DFT results

SevenNet-l3i5 (machine-learned potential) predicts that Sr2NiReO6 (strontium nickel rhenium oxide) (Fm-3m, no. 225) has a C11 of 132.8 GPa, a C12 of 145.9 GPa and a C44 of 49.22 GPa.
DFT-PBEsol predicts that L12 AgPt3 has a bulk modulus B0 of 238 GPa.
r²SCAN+rVV10 gives boron nitride (Fmm2, no. 42) a total energy with respect to the P63/mmc structure of -0.23 meV per atom.
SevenNet-0 (machine-learned potential) predicts that CsCl-type IrGa has a shear modulus (VRH average) of 18.63 GPa, a VRH Young's modulus of 54.25 GPa, a C11 of 225.8 GPa, a C12 of 195.4 GPa, a C44 of 21.37 GPa and a Poisson's ratio (Hill) of 0.456.
GLLB-SC predicts that B12GeC2 (Cm) (-1.2% uniaxial strain along [001]) has a hole effective mass (harmonic mean over directions) of 0.743 m0.
When ZrGeO4 (I41/a) is measured, the highest zone-centre phonon is 802 cm⁻¹ (powder, Raman spectroscopy). SevenNet-l3i5 (machine-learned potential) gives ZrGeO4 (P4/mmm) (remark: without LO-TO splitting) a highest optical phonon frequency at Γ of 656 1/cm.
PET-OMat-S (machine-learned potential) gives Sn4SSe5Te2 (P3m1, no. 156) (remark: doubtful: it includes the strain energy of another functional's geometry) a formation energy per atom of -0.24 eV atom⁻¹.
DFT-PBEsol predicts that Pt3Zn3Ga2 (Pmm2) (on the lattice of Pt3Cd3Ga2) has a DOS within ~0.2 eV of EF of 0.347 states/eV per atom.
DFT (LDA) predicts that WMoS3Se (P3m1, no. 156) (-1.6% (0001) biaxial strain) has an energy difference ΔE with respect to the unstrained lattice of 8.909 meV per atom and a mean in-plane stress σ∥ (positive = tensile) of -4.946 GPa.
PET-MAD-S 1.6 (machine-learned potential) predicts that HfTi3Si4 (hafnium titanium silicide) (Pm, no. 6) has a V/N of 15.4 Å³ per atom.
optB88-vdW gives Ba2TiSnO6 (Amm2) (+0.8% uniaxial strain along [100]) an electron band mass of 0.39 m0.
MACE-MPA-0 (machine-learned potential) gives Ga3NPAs (P3m1) a V/N of 18.7 Å³ per atom.
revPBE+D3(BJ) predicts that KNaMgF4 (potassium sodium magnesium fluoride) (I4mm, no. 107) (-1.2% (001) biaxial strain) (remark: doubtful) has a hole effective mass (harmonic mean over directions) of 4.034 m0.
DFT-HSE06 gives a sheet of CoBr2 a computed bandgap of 3.51 eV.
PET-OMat-S (machine-learned potential) gives PbLaFe2O6 (R32) a V/N of 12.4 Å³ per atom.
MACE-MPA-0 (machine-learned potential) gives Co2NiSi6 (cobalt nickel silicide) (Immm, no. 71) a V/N of 13.1 Å³ per atom.
DFT-PBE gives intermetallic Pt2Al3 (P6_3/mmc, no. 194) (using the Pt2Si3 cell parameters) a computed bandgap of 0.00 eV.
DFT (LDA) predicts that ScInSi2O7 (C2/m, no. 12) (remark: doubtful: it includes the strain energy of another functional's geometry) has a total energy with respect to the C2-ordered phase of -2.161 meV per atom.
In experiments on unstrained HfSiO4 (phase not stated), the electronic permittivity is 3.8. DFT-PBE predicts that HfSiO4 (F-43m) (-1% biaxial strain in the (111) plane) has a relative permittivity εr (electronic contribution, averaged over directions) of 2.233.
DFT-r2SCAN gives Hf4Mo2CN5 (P-3m1, no. 164) a V/N of 11.1 Å³ per atom.
DFT-PBE predicts that NaScHf2O6 (sodium scandium hafnium oxide) (I-42m, no. 121) (at 4 GPa) (remark: doubtful) has an electron band mass of 4.16 m0.
SevenNet-0 (machine-learned potential) predicts that In2GaAlAs4 (indium gallium aluminum arsenide) (Pm, no. 6) (+1% (001) biaxial strain) has a V/N of 26.9 Å³ per atom.
DFT-PBE predicts that In2GaAs3 (indium gallium arsenide) (P6_3mc, no. 186) (+0.5% (0001) biaxial strain) has an energy difference ΔE with respect to the unstrained lattice of 0.447 meV per atom and a mean in-plane stress σ∥ (positive = tensile) of 0.557 GPa.
DFT-PBEsol gives Sr2TiTaO6 (strontium titanium tantalum oxide) (P4/mmm, no. 123) a formation energy per atom of -3.17 eV atom⁻¹.